formula & space group & case & functional & atomic volume [Å3/atom] & measured \\
\hline
BaGa$_{2}$Si$_{2}$ & P-3m1 & - & r²SCAN & 24 & - \\
RuGa3 & P42/mnm & - & r²SCAN & 18 & volume = 17.56 Å³/atom (diffraction) \\
Rb2LaBiTeS3 & Pm & - & CAM-B3LYP & 33 & - \\
MgCd5S6 & Cm & -2.4% biaxial strain in the (010) plane & GGA-PBEsol & 24 & - \\
KCdPO4 & I-4 & - & GGA-PBEsol & 18 & - \\
GaAlInB$_{2}$N$_{5}$ & Cm & -2.4% biaxial strain in the (001) plane & r²SCAN & 9 & - \\
Nb$_{2}$CuC & R-3m & - & SevenNet-0 (machine-learned potential) & 14 & - \\
PbO & P6$_{3}$mc & - & rVV10 & 22 & PbO (P4/nmm): volume = 19.83 Å³/atom (295 K, diffraction) \\
MnSn2 & I4/mcm & - & HSE & 23 & volume = 19.94 Å³/atom (157 K, diffraction) \\
ordered Ga$_{0.6}$In$_{0.4}$Bi & I-4m2 & - & r²SCAN & 35 & - \\
Na2HfCl2Br4 & C2/m & - & PET-OMAD-S (machine-learned potential) & 30 & - \\
Ce2AuZnSi2 & P-6m2 & - & SevenNet-0 (machine-learned potential) & 21 & - \\
MgAgZn$_{2}$ & I4/mmm & - & HSE & 17 & - \\
NaLi3Be2S4 & Cm & at 8 GPa & PET-OMAD-S (machine-learned potential) & 13 & - \\
Tl$_{2}$GeClBr$_{3}$ & Immm & - & rev-vdW-DF2 & 34 & - \\
KAgF$_{2}$ & P6$_{3}$/mmc & - & HSE & 17 & - \\
MgLaNi$_{2}$Ga$_{2}$ & C2/m & - & r²SCAN+rVV10 & 18 & - \\
RbHI$_{2}$ & I4/mcm & - & SevenNet-0 (machine-learned potential) & 43 & - \\
Sr$_{2}$PdCuP$_{2}$ & P-6m2 & - & HSE & 21 & - \\
KNaZn$_{2}$As$_{2}$ & P-3m1 & - & r²SCAN & 24 & - \\
HfZrRh$_{2}$As$_{2}$ & R3m & - & r²SCAN & 19 & - \\
ordered Mn$_{2}$Ga$_{0.5}$Al$_{0.5}$ & Cmmm & -1.2% biaxial strain in the (001) plane & r²SCAN+rVV10 & 11 & - \\
ordered SrTe$_{0.2}$Se$_{0.8}$ & I4/mmm & at 1 GPa & r²SCAN & 32 & - \\
SrW$_{2}$O$_{6}$ & C2/m & -0.5% biaxial strain in the (001) plane & r²SCAN & 14 & - \\
In3Al2N2P3 & R3m & - & TM & 19 & - \\
ordered Si$_{0.25}$Ge$_{0.75}$O$_{2}$ & P2 & - & r²SCAN & 9 & - \\
RuRh & Pmma & - & MACE-MPA-0 (machine-learned potential) & 14 & - \\
HfZnGa$_{2}$ & P4/mmm & - & MS2 & 16 & - \\
Y$_{2}$CN$_{2}$O$_{2}$ & P6$_{3}$/mmc & - & r²SCAN & 14 & - \\
W$_{2}$Nb & Cmcm & -1.2% biaxial strain in the (100) plane & r²SCAN & 16 & - \\
YPdAgGe$_{2}$ & I-4m2 & - & BEEF-vdW & 19 & - \\
CdClI & P3m1 & - & r²SCAN+rVV10 & 30 & - \\